Compound & Space group & Case & Method & Remark & Magnetic moment [μ_B/atom] & measured \\
\hline
L10 FePt & P4/mmm & - & PBE & - & 1.60 & net moment 1.7 μB/atom \\
tetragonal BaFe2As2 & I4/mmm & (100) surface, 5.9 Å film & PBEsol & - & 0.71 & - \\
CoMoTa$_2$ & Fm$\bar{3}$m, No. 225 & - & PBE & - & 0.24 & - \\
trirutile Fe$_2$TeO$_6$(0 0 1) surface & - & 4.5 Å thick film & PBE & not the ground state & 0.88 & - \\
hexagonal FeGe & P6/mmm & (10-10) surface, 7.1 Å film & PBEsol & - & 0.77 & - \\
Ti2FeCo & P4/mmm & - & LDA & - & 0.00 & - \\
1T-CrTe$_2$ & - & two-dimensional crystal, 1 ML & r2SCAN+rVV10 & - & 0.85 & - \\
V$_2$Mn$_2$O$_7$(1 1 0) surface & C2/m, No. 12 & 10.0 Å thick film & PBEsol & - & 0.91 & - \\
Fe$_2$MoB$_4$ & Immm, No. 71 & - & LDA & - & 0.19 & - \\
Ni & Fm-3m & - & PBE & - & 0.64 & saturation moment per atom 0.6 μB (bulk) \\
Ca2CrReO6 & Fm-3m & - & PBE+U & doubtful & 0.10 & - \\
Ni$_2$WTi(1 1 0) surface & P4/mmm, No. 123 & 7.5 Å thick film & PBEsol & - & 0.00 & - \\